Simulation summary

ZrGe3O8 (space group No. 6) was studied in PBEsol, where its volume equals 13 Å³/atom. Experimentally, unstrained CdS (F-43m) has a volume of 24.81 Å³/atom (diffraction). cadmium sulfide (CdS) (space group No. 156) ((0001) plane strained biaxially by -1.5%) was studied in PBEsol, where its volume equals 24 Å³/atom. Within PBE, AsGaAlP3 (space group Imm2) is found to have a volume of 22 Å³/atom. Within PBEsol, PdPt2NiSi4 (space group Pm) (at 4 GPa) is found to have a volume of 14 Å³/atom. barium tin titanium oxide (Ba2SnTiO6) (space group No. 225) was studied in PBEsol+U, where its volume equals 14 Å³/atom. As measured, unstrained InP (F-43m) has a volume of 25.41 Å³/atom (diffraction). Within LDA, zinc-blende InP (space group F-43m) (-1% biaxial strain in the (001) plane) is found to have a volume of 25 Å³/atom. Within GFN1-xTB (tight binding), Ti2CN (space group R-3m) (at 10 GPa) is found to have a volume of 9 Å³/atom. As measured, ZrN (Fm-3m) has a volume of 11.99 Å³/atom (diffraction). cubic ZrN was studied in PBE, where its volume equals 12 Å³/atom. Within PBEsol, Sb2MnFeO6 (space group No. 146) (ε_[0001] = +2%, uniaxial) is found to have a volume of 12 Å³/atom. Within PBE+U, rubidium manganese oxide (Rb4MnO4) (space group No. 2) is found to have a volume of 22 Å³/atom. the Ru-Co compound Ru2Co (space group No. 164) was studied in SevenNet-l3i5 (machine-learned potential), where its volume equals 13 Å³/atom. In experiments on unstrained CaF2 (Fm-3m), the volume is 13.50 Å³/atom (100 K, diffraction). fluorite CaF2 ((001) plane strained biaxially by +1%) was studied in PBE, where its volume equals 14 Å³/atom. As measured, unstrained PbTiO3 (P4mm) has a volume of 12.63 Å³/atom (diffraction). tetragonal PbTiO3 ((110) plane strained biaxially by -2%) was studied in optB88-vdW, where its volume equals 13 Å³/atom. indium gallium aluminum antimonide (In2GaAl2Sb5) (space group No. 160) (ε_[1-100] = +0.5%, uniaxial) was studied in PET-MAD-S 1.6 (machine-learned potential), where its volume equals 32 Å³/atom. calcium strontium niobium oxide (CaSrNb2O6) (space group No. 25) was studied in MACE-MPA-0 (machine-learned potential), where its volume equals 13 Å³/atom. When MnWO4 (P2/c) is measured, the volume is 11.58 Å³/atom (diffraction). Within PBEsol, MnWO4 (space group P2/c) (spins ferromagnetic) is found to have a volume of 11 Å³/atom.